DFT results

DFT-PBEsol gives Ga2Al3O8 (C2/m) (-2% biaxial strain in the (010) plane) a volume per atom of 10 Å³ per atom. hybrid DFT (HSE06) gives PbHg$_{2}$Zn$_{2}$Se$_{5}$ (No. 119) a volume per atom of 29 Å³ per atom. rVV10 predicts that I3BrCl4 (Pm) has a volume per atom of 35 Å³ per atom. hybrid DFT (HSE06) gives BaSr$_{3}$Mg$_{2}$Sb$_{2}$As$_{2}$ (No. 8) a volume per atom of 33 Å³ per atom. PET-OMAD-S (machine-learned potential) predicts that ScAlN$_{2}$ (No. 166) (-0.8% uniaxial strain along [11-20]) has a volume per atom of 10 Å³ per atom. mBEEF gives CdPb$_{3}$S$_{3}$Se (No. 47) a volume per atom of 26 Å³ per atom. DFT-PBEsol predicts that LaAg (No. 63) has a volume per atom of 27 Å³ per atom. Measurements on LaAg (Pm-3m) find a volume of 26.58 Å³/atom (diffraction). DFT (LDA) gives wurtz-stannite MgCu$_{2}$SiSe$_{4}$ (-2.4% uniaxial strain along [010]) (remark: doubtful: the cell isn't fully relaxed) a volume per atom of 21 Å³ per atom. Experimentally, unstrained MgCu2SiSe4 (Pmn21) has a volume of 21.98 Å³/atom (293 K, diffraction). GFN1-xTB (tight binding) gives SbAl$_{3}$As$_{4}$ (No. 156) a volume per atom of 23 Å³ per atom. hybrid DFT (HSE06) gives TaPt$_{2}$ (No. 71) (at 12 GPa) a volume per atom of 15 Å³ per atom. In the lab, TaPt2 (Cmcm) at ambient pressure shows a volume of 15.90 Å³/atom (diffraction). DFT-PBEsol predicts that In$_{2}$Al$_{2}$P$_{3}$As (No. 115) (+1.5% uniaxial strain along [110]) has a volume per atom of 23 Å³ per atom. DFT-PBEsol predicts that CaLaAsTe (No. 160) has a volume per atom of 30 Å³ per atom. r2SCAN+D3(BJ) predicts that arsenic selenide (No. 12) (-1.5% uniaxial strain along [010]) has a volume per atom of 24 Å³ per atom. When unstrained As2Se3 (C2/m) is measured, the volume is 23.13 Å³/atom (diffraction). PET-MAD-S 1.6+D3(BJ) (machine-learned potential) gives Sn2PAs (R3m) a volume per atom of 31 Å³ per atom. MS0 predicts that Sc$_{2}$NiIn (No. 123) has a volume per atom of 19 Å³ per atom. LDA+SOC predicts that Ga$_{3}$AlAs$_{2}$Sb$_{2}$ (No. 25) has a volume per atom of 25 Å³ per atom.